Within rev-vdW-DF2, FeV2O4 (Fd-3m) is found to have a formation enthalpy of -2.06 eV per atom.

Within MS2, CaIrO3 (Cmcm) is found to have a formation enthalpy of -1.72 eV per atom.

Within rev-vdW-DF2, wurtzite InN (P63mc) is found to have a formation enthalpy of 0.00 eV per atom. In experiments on InN (P63mc), the formation enthalpy is -4.6 kcal/mol (wurtzite, 298 K).

Heusler Rh2MnSn was studied in r2SCAN0, where its formation enthalpy equals -0.90 eV per atom.

tetragonal TlInSe2 (I4/mcm) was studied in B3LYP, where its formation enthalpy equals -0.66 eV per atom.

Within PBE0, nickelous sulfate (Cmcm) is found to have a formation enthalpy of -1.51 eV per atom. Experimentally, NiSO4 (Cmcm) has a formation enthalpy of -873 kJ/mol (powder, 298.15 K, calorimetry).

Within optB88-vdW, Na2In2GeS6 (Cc) is found to have a formation enthalpy of -0.82 eV per atom.

Within r2SCAN+D3, BaTi5O11 (P21/c) is found to have a formation enthalpy of -3.39 eV per atom.

1T-nickel ditelluride was studied in BEEF-vdW, where its formation enthalpy equals -0.19 eV per atom. In experiments on it, the formation enthalpy is -21 kcal/mol (298 K).

Within r2SCAN+D3, Ba6Ge25 (P4132) is found to have a formation enthalpy of -0.34 eV per atom.

Within BEEF-vdW, Be3Mn4Si3O12S (P-43n) is found to have a formation enthalpy of -2.33 eV per atom.

Within rVV10, hexacarbonylchromium(0) (Pnma) is found to have a formation enthalpy of -0.81 eV per atom.

matlockite-type SrClF (P4/nmm) was studied in PBE, where its formation enthalpy equals -3.26 eV per atom.

Ti2SnC MAX phase (P63/mmc) was studied in BLYP, where its formation enthalpy equals -0.61 eV per atom.

Tl2Cu2SnS4 (Ibam) was studied in BLYP, where its formation enthalpy equals -0.34 eV per atom.

Within RPBE, Ca2ZnSi2O7 (P-421m) is found to have a formation enthalpy of -2.59 eV per atom.

NaInSe2 (R-3m) was studied in HSEsol, where its formation enthalpy equals -0.94 eV per atom.

rock-salt AgCl (Fm-3m) was studied in revTPSS, where its formation enthalpy equals -0.33 eV per atom. In experiments on AgCl (Fm-3m), the formation enthalpy is -126 kJ/mol (NaCl type).

zabuyelite (Li2CO3) (C2/c) was studied in r2SCAN0, where its formation enthalpy equals -2.06 eV per atom. Experiment gives it a formation enthalpy of -1219 kJ/mol (298 K).

Within RPBE, Sc5Pb3 (P63/mcm) is found to have a formation enthalpy of -0.44 eV per atom. Experimentally, it has a formation enthalpy of -490.4 kJ/mol (high-temperature direct synthesis calorimetry).

Within BLYP, defect chalcopyrite zinc indium telluride is found to have a formation enthalpy of -0.46 eV per atom.

beta-lithium metagallate was studied in revPBE+D3, where its formation enthalpy equals -2.03 eV per atom.

Within PET-OMATPES (a learned potential that was trained on r2SCAN), at its own relaxed structure and not DFT's, disodium metasilicate (Cmc21) is found to have a formation enthalpy of -2.56 eV per atom. As measured, it has a formation enthalpy of -363 kcal/mol (298 K).

C15 TaV2 (Fd-3m) was studied in r2SCAN+D3, where its formation enthalpy equals -0.12 eV per atom.

Pd2Ga (Pnma) was studied in MS2, where its formation enthalpy equals -0.67 eV per atom. Experiment gives it a formation enthalpy of -193 kJ/mol (give or take 0.021, by high-temperature direct synthesis calorimetry).

A15 V3Ge (Pm-3n) was studied in RPBE, where its formation enthalpy equals -0.32 eV per atom. Measurements on it find a formation enthalpy of -141.2 kJ/mol, or -0.3659 eV/atom (cubic, 298 K).

Rh2TiSn (I4/mmm) was studied in HSE06, corrected for spin-orbit coupling, where its formation enthalpy equals -0.97 eV per atom.

KEuPSe4 (P21/m) was studied in r2SCAN, where its formation enthalpy equals -1.16 eV per atom.

Within PBE, lithium indium disulfide (Pna21) is found to have a formation enthalpy of -0.96 eV per atom.

Within revTPSS, hashemite (barium chromate(VI)) is found to have a formation enthalpy of -2.39 eV per atom. In experiments on it, the formation enthalpy is -1429 kJ/mol, or -2.468 eV/atom (298 K).

Fe3Al2Si4 (Cmcm) was studied in r2SCAN, where its formation enthalpy equals -0.25 eV per atom.

barium zinc tungstate (Fm-3m) was studied in PBE, where its formation enthalpy equals -2.44 eV per atom.